At the MACE-MPA-0 (machine-learned potential) level, FeInRh2 [P4/mmm, no. 123] (-4.5% [100] uniaxial strain, lateral dimensions fixed) (remark: without LO-TO splitting) shows an ω_max(Γ) of 218 cm-1.
At the r2SCAN meta-GGA level, In3Ni3Rh3ScY2 [Imm2, no. 44] (+1% biaxial strain parallel to (010), zero out-of-plane strain) (remark: without LO-TO splitting) shows an ω_max(Γ) of 226 cm-1.
According to r2SCAN meta-GGA, MoNb7W4 [I4/mmm, no. 139] (fixed Ta4Nb7Mo cell) (remark: without LO-TO splitting) has an ω_max(Γ) of 229 cm-1.
According to CHGNet 0.3.0 (machine-learned potential), niobium monoarsenide (NbAs) [I41md, no. 109] (-1% isotropic strain within the (110) plane) (remark: without LO-TO splitting) has an ω_max(Γ) of 173 cm-1. As measured, NbAs (I41md) has a highest zone-centre phonon of 268 cm⁻¹ (at room temperature, by Raman spectroscopy, on a single crystal).
According to GGA-PBEsol, NiRu5 [P-6m2, no. 187] ([1-100] axis strained uniaxially by +2.4%) (remark: without LO-TO splitting) has an ω_max(Γ) of 276 cm-1.
According to GGA-PBEsol, gallium sesquitelluride (Ga2Te3) [I41md, no. 109] (-0.75% isotropic strain within the (001) plane) (remark: without LO-TO splitting) has an ω_max(Γ) of 254 cm-1.
At the EAM (force field) level, AgAu5 [Cmmm, no. 65] (remark: without LO-TO splitting) shows an ω_max(Γ) of 143 cm-1.
At the GGA-PBEsol level, ordered CdS0.6Se0.4 [I-4m2, no. 119] (+2% [001] uniaxial strain, lateral dimensions fixed) (remark: without LO-TO splitting) shows an ω_max(Γ) of 274 cm-1.
At the MACE-MPA-0 (machine-learned potential) level, Ag6Ga [C2/m] (remark: without LO-TO splitting) shows an ω_max(Γ) of 139 cm-1.
According to GGA-PBEsol, Ga2Al3As3Sb2 [Imm2] (remark: without LO-TO splitting) has an ω_max(Γ) of 361 cm-1.
At the HSE06 hybrid DFT level, CaHf2Pt2 [I4/mmm, no. 139] (remark: without LO-TO splitting) shows an ω_max(Γ) of 188 cm-1.
According to r2SCAN+rVV10, Sb2Sn2Te5 [P-3m1, no. 164] (remark: without LO-TO splitting) has an ω_max(Γ) of 162 cm-1.
At the GGA-PBEsol level, Hf2N6Ti3Zr [C2/m, no. 12] ([100] axis strained uniaxially by +1.6%) (remark: without LO-TO splitting) shows an ω_max(Γ) of 560 cm-1.
According to GFN1-xTB (tight binding), ordered InP0.75Sb0.25 [R3m, no. 160] (remark: without LO-TO splitting) has an ω_max(Γ) of 337 cm-1.
According to GGA-PBEsol, Al6AsP3Sb2 [P3m1, no. 156] (remark: without LO-TO splitting) has an ω_max(Γ) of 442 cm-1.
At the r2SCAN meta-GGA level, MnO6SnSr2 [I4/m, no. 87] (-1.2% isotropic strain within the (001) plane) (remark: without LO-TO splitting) shows an ω_max(Γ) of 798 cm-1.
At the r2SCAN meta-GGA level, FeKLa2O6 [R-3, no. 148] (remark: without LO-TO splitting) shows an ω_max(Γ) of 659 cm-1.
At the GGA-PBEsol level, F6SrTe [Fm-3m, no. 225] (remark: without LO-TO splitting) shows an ω_max(Γ) of 559 cm-1.
According to GGA-PBEsol, F2MnO2Sr2 [I4/mmm, no. 139] (remark: not the ground state; doubtful: the run may have ended in a false, metastable or unconverged electronic or spin state; without LO-TO splitting) has an ω_max(Γ) of 478 cm-1.
At the PBEsol+D3(BJ) level, AgLiHgSiS4 [I-4] (remark: without LO-TO splitting) shows an ω_max(Γ) of 534 cm-1.
At the HSE06 hybrid DFT level, CuGaRu [P4/nmm, no. 129] (remark: without LO-TO splitting) shows an ω_max(Γ) of 257 cm-1.
At the GGA-PBEsol level, Mg5O6Zn [P-6m2, no. 187] (-1% isotropic strain within the (11-20) plane) (remark: without LO-TO splitting) shows an ω_max(Γ) of 636 cm-1.
At the r2SCAN meta-GGA level, Fe2MnRu [I4/mmm, no. 139] (remark: without LO-TO splitting) shows an ω_max(Γ) of 228 cm-1.
According to EAM (force field), Cu4Pt [I4/m, no. 87] (remark: without LO-TO splitting) has an ω_max(Γ) of 264 cm-1.
According to rev-vdW-DF2, Br2ILi [P63/mmc, no. 194] (remark: without LO-TO splitting) has an ω_max(Γ) of 237 cm-1.
At the rVV10 level, germanium(II) selenide (GeSe) [R-3m, no. 166] (fixed GeTe cell) (remark: without LO-TO splitting) shows an ω_max(Γ) of 199 cm-1. Experiment gives unstrained GeSe (gamma, hexagonal layered, P63mc) a highest zone-centre phonon of 269 cm⁻¹ (Raman spectroscopy).
According to r2SCAN meta-GGA, W2P [I4/mcm] (on the lattice of W2B) (remark: without LO-TO splitting) has an ω_max(Γ) of 510 cm-1.
At the r2SCAN meta-GGA level, BeLi2SnTe4 [I-4, no. 82] (remark: without LO-TO splitting) shows an ω_max(Γ) of 427 cm-1.
At the DFT-LDA level, PPdY [F-43m, no. 216] (remark: without LO-TO splitting) shows an ω_max(Γ) of 238 cm-1.
At the GGA-PBEsol level, caesium silver bismuth chloride double perovskite (remark: without LO-TO splitting) shows an ω_max(Γ) of 273 cm-1. Experimentally, Cs2AgBiCl6 (Fm-3m) has a highest zone-centre phonon of 280 cm⁻¹ (single crystal, Raman spectroscopy at 532 nm).
According to r2SCAN meta-GGA, ordered HfSnSe0.5S0.5 [P4mm, no. 99] (remark: without LO-TO splitting) has an ω_max(Γ) of 275 cm-1.
At the GGA-PBEsol level, Na2GaAlO4 [I-4] (remark: without LO-TO splitting) shows an ω_max(Γ) of 750 cm-1.